orthorhombic Pb2Se3Sr (Immm, orthorhombic) by HSE06 -> E_f -1.2 eV per atom
TaCoGa2 (Cmcm) by PBEsol -> mean atomic volume 14 Å^3/atom
tetragonal PbSn8 (I4/mmm, tetragonal) by HSE06 -> calculated band gap 0.0 eV
monoclinic ordered In0.5Ga0.5Cl3 (C2, monoclinic) by PET-MAD-S 1.6+D3(BJ) (machine-learned potential) -> mean atomic volume 25 Å^3/atom
orthorhombic TiSi (titanium monosilicide) (Cmmm, orthorhombic), +1.5% uniaxial deformation along [001] by MACE-MPA-0 (machine-learned potential) -> strain energy per atom 1.117 meV per atom, σ_uniaxial (tensile > 0) 1.602 GPa
orthorhombic CdSiAs2 (cadmium silicon diarsenide) (Amm2, orthorhombic) by PET-OMat-S (machine-learned potential) -> bulk modulus K 50 GPa
monoclinic NbTe2 (C2/m), +3% biaxial strain in the (010) plane by r2SCAN -> density of states within about 0.2 eV of the Fermi energy 0.428 states/eV per atom, strain energy per atom 9.500 meV per atom, half-trace of the in-plane stress tensor (compression negative) 1.831 GPa
monoclinic BaPb2S4Sr (P2/m, monoclinic) by PBEsol -> θ_D^el 246.3 K
monoclinic CdKLiS2 (C2/m, monoclinic) by r2SCAN -> mean atomic volume 25 Å^3/atom
rhombohedral Sb (elemental antimony) (R-3m, rhombohedral) by r2SCAN+D3(BJ) -> mean atomic volume 32 Å^3/atom [lab value: Sb (Pm-3m): volume = 31.55 Å³/atom (diffraction)]
monoclinic ordered Mg0.25Cd0.75Se (P21/m, monoclinic) by optPBE-vdW -> E_f -0.7 eV per atom
triclinic C28H14Cl2N4 (P-1, triclinic), +2.25% biaxial strain parallel to (001) by vdW-DF2 -> lowest q = 0 optical phonon frequency ν_opt (minus sign if imaginary) 46.51 1/cm
tetragonal CoLa2Ru3Zn4 (P-4m2, tetragonal) by PBEsol+SOC (remark: doubtful) -> magnetic moment per atom 0.1 Bohr magnetons per atom
orthorhombic AsBiSe (Pnma, orthorhombic) by v2-sregTM -> density of states within about 0.4 eV of the Fermi energy 0.088 states/eV per atom
BiTaO4 (P2/c), on the lattice of InTaO4 by PBEsol -> calculated direct gap E_g,dir 2.438 eV [lab value: unstrained BiTaO4 (P-1): band gap = 2.77 eV (powder, UV-visible diffuse reflectance)]
monoclinic FeMn5Pt6 (C2/m, monoclinic) by MACE-MPA-0 (machine-learned potential) (remark: without LO-TO splitting) -> ω_max(Γ) 218 1/cm
monoclinic FeOCl (iron(III) oxychloride) (P2/c, monoclinic), fixed FeOBr cell by PBEsol+DMFT -> largest lasting magnetic moment of any d shell in the paramagnetic regime 4.737 Bohr magnetons, maximum short-time (τ = 0) d-shell moment 4.761 Bohr magnetons
rhombohedral ordered Si0.4Ge0.6 (R3m, rhombohedral), pressure: 1.5 GPa by HSE06 -> mean atomic volume 21 Å^3/atom
triclinic As2BrClSr4 (P-1, triclinic) by rSCAN (remark: doubtful: it includes the strain energy of another functional's geometry) -> E_f -1.9 eV per atom
triclinic C6H4ClNO2 (P-1, triclinic), pressure: 3 GPa by r2SCAN+D3(BJ) (remark: doubtful: the cell isn't fully relaxed) -> mean atomic volume 9 Å^3/atom [lab value: C6H4ClNO2 (P-1) at ambient pressure: volume = 11.01 Å³/atom (90 K, diffraction)]
Ga4BP5 (R3m) by PET-OMat-S (machine-learned potential) -> elastic stiffness coefficient c44 48.56 GPa, Hill-averaged Poisson ratio 0.238, estimated Vickers hardness (empirical correlation) 8.092 GPa, longitudinal wave velocity of the polycrystalline aggregate 6.328 km s⁻¹, transverse acoustic velocity v_T in polycrystalline form 3.710 km s⁻¹, θ_D^el 459.2 K
trigonal CrN6Nb3Zr2 (P3m1, trigonal) by MACE-MPA-0 (machine-learned potential) -> bulk modulus K 275 GPa
C10H24Cu2N4O8 (P-1), at 2 GPa by r2SCAN+D4 (remark: not the ground state) -> maximum local spin moment 0.641 Bohr magnetons
PrSeCl (P4/nmm), on the lattice of PrTeCl by LC-ωPBE -> maximum local spin moment 1.893 Bohr magnetons